{"compound": "ZrS2", "space_group": "#164", "observed": "electronic permittivity 9.23 (in the basal plane, infrared reflectivity)", "method": "r²SCAN", "r2SCAN high-frequency relative permittivity": 8.84}
{"compound": "Cr2H(NH2)5", "space_group": "#1", "method": "r²SCAN", "mass per unit volume [g/cc]": 1.95, "decomposition energy ΔEd (compound minus competing phases) [meV/atom]": 11, "E_coh [eV per atom]": 3.55}
{"compound": "CuAlCl4", "space_group": "Pc", "observed": "CuAlCl4 (P-42c): optical gap 4.3 eV (powder, diffuse reflectance edge)", "method": "HSE", "calculated smallest direct band-gap energy Eg,dir [eV]": 4.68}
{"compound": "KCr2H7", "space_group": "#38", "method": "r²SCAN", "mass per unit volume [g/cc]": 2.32, "decomposition energy ΔEd (compound minus competing phases) [meV/atom]": 40, "E_coh [eV per atom]": 2.51}
{"compound": "Mn4Co15Ga4Al14", "space_group": "#166", "method": "r²SCAN", "remark": "the magnetic order is undecided", "net magnetic moment μ [μB/atom]": 0.29}
{"compound": "Er2Au", "space_group": "#62", "method": "r²SCAN", "enthalpy of formation [eV per atom]": -0.75}
{"compound": "GaO", "space_group": "P63/mmc", "method": "r2SCAN+rVV10", "shear modulus [GPa]": 28.9, "elastic modulus [GPa]": 76}
{"compound": "MnCoB", "space_group": "P4/mbm", "method": "r²SCAN", "shear modulus [GPa]": 132, "elastic modulus [GPa]": 328}
{"compound": "MnInCl3", "space_group": "#148", "method": "r2SCAN with spin-orbit coupling, self-consistent", "magnetic anisotropy energy density K calculated self-consistently with r²SCAN [MJ/m³]": -0.14, "magnetocrystalline anisotropy energy (MAE) per magnetic atom from self-consistent r²SCAN calculations [meV]": -0.121}
{"compound": "Ho3NiAl3Si2", "space_group": "#189", "method": "GGA-PBE", "mass per unit volume [g/cc]": 6.83, "decomposition energy ΔEd (compound minus competing phases) [meV/atom]": -27, "density of states at the Fermi level [per eV per atom]": 0.42}
{"compound": "Cu3NbS4", "space_group": "Fmm2", "method": "HSE", "calculated energy gap [eV]": 2.32}
{"compound": "Ca3EuH8", "space_group": "#65", "method": "r²SCAN", "calculated energy gap [eV]": 0.00}